First-principles data

At the SOGGA level, ZnCa2NAs (100) (space group P2_1/m) (12.7 Å thick) (remark: doubtful: it includes the strain energy of another functional's geometry) shows an E_surf of 0.79 J m-2.
According to LDA, CuPtRhNb (100) (space group I-4m2) (3.9 Å thick) has a workfunction of 5.30 eV.
According to LDA, Ti4GaS8 (space group F-43m) has a density of states within about 0.4 eV of the Fermi energy of 0.651 states/eV per atom.
According to GGA-PBEsol, MnZr6Si2 (space group P-62m) has an enthalpy of formation of -0.53 eV atom⁻¹.
According to TM, a nickel atom occupying an aluminum lattice site in calcium titanate-type Al2MgO4 (substitution level 1/20) has a net magnetic moment of the simulation cell (spin only) of 1 μB and a largest single-site spin moment (m_max) of 0.800 μB.
According to B1WC, a neutral interstitial copper atom in Ba3SiO (space group Pnma) (supercell size: 40 atoms) has a calculated largest energy gap near the Fermi level of 0.346 eV, a net magnetic moment of the simulation cell (spin only) of 1 μB and a largest single-site spin moment (m_max) of 0.014 μB. In the lab, undoped Ba3SiO (orthorhombic inverse perovskite, Pnma) shows a band gap of 0.62 eV (ceramic, 300 K, diffuse reflectance).
At the r²SCAN level, a neutral Sn-on-Hf antisite in HfSnO4 (space group P-421m) (24-atom cell) shows a mean outward displacement of first-shell atoms from the defect site of -0.013 Å and a maximum host-atom displacement Δr_max of 0.022 Å.
At the TM level, neutral indium on the titanium site in InIr2Ti2 (space group P4/mbm) (supercell size: 30 atoms) shows a density of states within about 0.4 eV of the Fermi energy of 0.614 states/eV per atom.